HSE06@PBE gives Li₂HfWO₆ (R3) a calculated smallest direct gap of 4.942 eV.

DFT-PBE gives HfZr₂NbO₈ (Amm2) (remark: doubtful: a missing or small moment may come from starting with too little spin, or none) a density of states within about 0.4 eV of the Fermi level of 0.300 states/eV per atom.

DFT-PBE gives elemental sulfur (S) (P3₁21) a calculated smallest direct gap of 2.007 eV.

In experiments on MoO3 (orthorhombic alpha-MoO3, Pnma), the smallest direct gap is 3.2 eV (nanostructure, diffuse reflectance spectroscopy). HSE06@PBE gives molybdic anhydride (MoO₃) (Pna2₁) ([001]–[010] shear strain: +1.5%) a calculated smallest direct gap of 3.235 eV.

DFT-r2SCAN predicts that LaGe₃ (Pm3̄m) has a bulk modulus of 72 GPa.

DFT-r2SCAN predicts that ordered FeS₀.₅Se₀.₅ (P2₁/m) has a density of states within about 0.4 eV of the Fermi level of 0.340 states/eV per atom and a largest spin moment on one atom of 3.058 μB.

DFT-r2SCAN predicts that Co2NI (P3m1) (remark: doubtful: it includes the strain energy of another functional's geometry) has an energy of formation of 0.40 eV per atom.

PBE+U gives LiFe₂Ga₃O₈ (Pmna) an energy of formation of -2.09 eV per atom.

PBE+D3(BJ) predicts that WReSe₄ (P6̄m2) (at p = 1 GPa) has a lattice constant a of 3.252 Å, a lattice constant c of 12.58 Å, a density of 9.886 g/cm³, a mean distance to the nearest neighbour of 2.528 Å, a shortest distance from Re to its first shell of neighbours of 2.524 Å and a longest distance from Re to its first shell of neighbours of 2.524 Å.

DFT-PBE predicts that PbSn4Se5 (I4/mmm) (-2.4% uniaxial strain along [100]) has a volume of 28.0 Å³ per atom.

DFT-PBEsol predicts that YAgZnP₂ (P3m1) has a volume of 18.7 Å³ per atom.

AM05 gives Al3InN4 (I4/mmm) (remark: doubtful) a hole mass (harmonic mean over directions) of 0.450 m_e.

DFT-PBE predicts that In4N3As (Amm2) has a density of states within about 0.2 eV of the Fermi level of 0.123 states/eV per atom.

As measured, Be (P63/mmc) has a volume of 8.11 Å³/atom (diffraction). DFT-PBE gives Be (Im-3m) a volume of 7.9 Å³ per atom.

mBJ gives Sr₂PbTiO₆ (I4/m) a calculated smallest direct gap of 2.645 eV.

DFT-PBE gives MoReS2Te2 (Imm2) (+3% biaxial strain in the (001) plane, other dimensions held) an energy relative to the unstrained cell of 15.43 meV/atom and a mean in-plane stress, positive in tension of 3.438 GPa.

DFT-PBEsol gives ordered Nb₀.₅Ta₀.₅C (P4/mmm) a density of states within about 0.2 eV of the Fermi level of 0.329 states/eV per atom, a mean Fermi velocity of 8.750 10⁵ m/s, a shear modulus (Hill average) of 226.6 GPa, a Young's modulus (Hill average) of 554.2 GPa, an elastic constant C11 of 623.1 GPa and an elastic constant C12 of 243.3 GPa.

DFT-PBE predicts that a two-dimensional crystal of nickelous bromide (NiBr₂) has a largest spin moment on one atom of 1.414 μB.

PET-OMat-S (machine-learned potential) gives antifluorite dimagnesium plumbide (+3% strain applied along the [001] axis) a lowest optical phonon at the zone centre (negative if imaginary) of 155.4 cm⁻¹.

r2SCAN+rVV10 gives VSnS₂Se₂ (P3m1) a net moment of 0.17 μB per atom.

DFT-PBEsol gives MgGaSe2I (P2/m) (remark: doubtful) a mean electronic relative permittivity of 8.163 and a long-wavelength refractive index (mean over directions) of 2.857.

DFT-PBEsol predicts that NbNiGe2Si2 (C2) (at 5 GPa) has a density of states within about 0.2 eV of the Fermi level of 0.677 states/eV per atom.

As measured, BiMnO3 (perovskite) has a saturation moment per atom of 0.72 μB. rev-vdW-DF2 gives bismuth manganese trioxide (BiMnO₃) (Pm3̄m) a net moment of 0.74 μB per atom.

DFT (LDA) gives LaYAl₂O₆ (R32) (-3% strain applied along the [0001] axis) a calculated band gap of 4.38 eV.

DFT-PBEsol predicts that a two-dimensional crystal of ordered TiTe₁.₅S₀.₅ (biaxial in-plane strain ε = +3%) (remark: doubtful) has a work function of 5.18 eV.

DFT-PBEsol predicts that ZrTiCrN₃ (P3m1) (remark: not the ground state) has a density of states within about 0.2 eV of the Fermi level of 0.387 states/eV per atom and a spin polarisation near the Fermi level of 3.63 %.

rSCAN gives ellisite (Tl₃AsS₃) (at p = 2 GPa) a calculated band gap of 1.04 eV.

WC predicts that Mn₂FeTe₃ (R32) has a calculated band gap of 0.00 eV.

rev-vdW-DF2 gives PdGe (P63mc) (on the lattice of PbGe) (remark: without LO-TO splitting) a top optical phonon of 91 cm⁻¹.

vdW-DF2 predicts that Ga5P3As2 (R3m) has a mean electron mass of 0.05 electron masses.

DFT-PBE predicts that CuSn₂Sb₂ (P3̄m1) (at p = 2 GPa) has a density of states within about 0.2 eV of the Fermi level of 0.505 states/eV per atom.

DFT-r2SCAN gives stannous sulfide (SnS) (Fm3̄m) (cell parameters taken from GeS) a mean distance to the nearest neighbour of 2.694 Å and a mean distance from the Sn site to its 6 nearest neighbours of 2.694 Å.